{"compound": "AgSbO₃ (silver antimonate)", "space_group": "Pm-3m", "method": "PBE", "remark": "doubtful", "density of electronic states g(E) within roughly 0.2 eV on either side of the Fermi level [states/eV per atom]": 0.148}
{"compound": "PbSi₃", "space_group": "P-4m2", "system": "keeping the SnSi₃ lattice", "method": "PBEsol", "density of electronic states g(E) within roughly 0.2 eV on either side of the Fermi level [states/eV per atom]": 0.066}
{"compound": "Sc2MnSiN4", "space_group": "P-6m2", "method": "PBE", "density of electronic states g(E) within roughly 0.2 eV on either side of the Fermi level [states/eV per atom]": 0.210, "spin polarization near E_F [%]": -40.99, "max. atomic spin moment m_s [μ_B]": 3.397}
{"compound": "CoPt", "space_group": "Pm-3m", "lab value": "CoPt (P4/mmm): ordered moment 1.7 μB (for Co, on a powder)", "method": "PW91", "density of electronic states g(E) within roughly 0.2 eV on either side of the Fermi level [states/eV per atom]": 1.645, "average Fermi velocity [10⁵ m/s]": 2.515, "spin polarization near E_F [%]": -85.91, "max. atomic spin moment m_s [μ_B]": 1.938}
{"compound": "Ga5Sb4As", "space_group": "R3m", "method": "PBE+D3(BJ)", "remark": "doubtful", "density of electronic states g(E) within roughly 0.2 eV on either side of the Fermi level [states/eV per atom]": 0.027}
{"compound": "KLaNb₂O₆", "space_group": "P4/mmm", "system": "shear strain of +1.8% between the [001] and [100] directions", "method": "PBEsol", "density of electronic states g(E) within roughly 0.2 eV on either side of the Fermi level [states/eV per atom]": 0.287}
{"compound": "MgGeNSb", "space_group": "P3m1", "method": "PBE", "density of electronic states g(E) within roughly 0.2 eV on either side of the Fermi level [states/eV per atom]": 0.084, "Voigt–Reuss–Hill shear modulus [GPa]": 22.53, "VRH-averaged elastic modulus E [GPa]": 58.67, "C11 [GPa]": 110.1, "C12 [GPa]": 32.72, "C13 [GPa]": 18.62}
{"compound": "L12 scandium trialuminide", "method": "PBE", "density of electronic states g(E) within roughly 0.2 eV on either side of the Fermi level [states/eV per atom]": 0.340, "average Fermi velocity [10⁵ m/s]": 6.989, "direction-averaged Drude plasma frequency [eV]": 5.704, "bulk resistivity × MFP, directional mean [10⁻¹⁶ Ω m²]": 13.30}
{"compound": "RhAl₂", "space_group": "P4/mmm", "method": "rev-vdW-DF2", "density of electronic states g(E) within roughly 0.2 eV on either side of the Fermi level [states/eV per atom]": 0.405, "average Fermi velocity [10⁵ m/s]": 7.274}
{"compound": "SrAg₂Zn₂", "space_group": "I4/mmm", "method": "LDA", "density of electronic states g(E) within roughly 0.2 eV on either side of the Fermi level [states/eV per atom]": 0.450}
{"compound": "ordered Sn₀.₂₅Si₀.₂₅Ge₀.₅", "space_group": "P-4m2", "method": "RPBE", "density of electronic states g(E) within roughly 0.2 eV on either side of the Fermi level [states/eV per atom]": 0.021}
{"compound": "NaAlSi", "space_group": "P4/nmm", "method": "PBEsol", "density of electronic states g(E) within roughly 0.2 eV on either side of the Fermi level [states/eV per atom]": 0.157}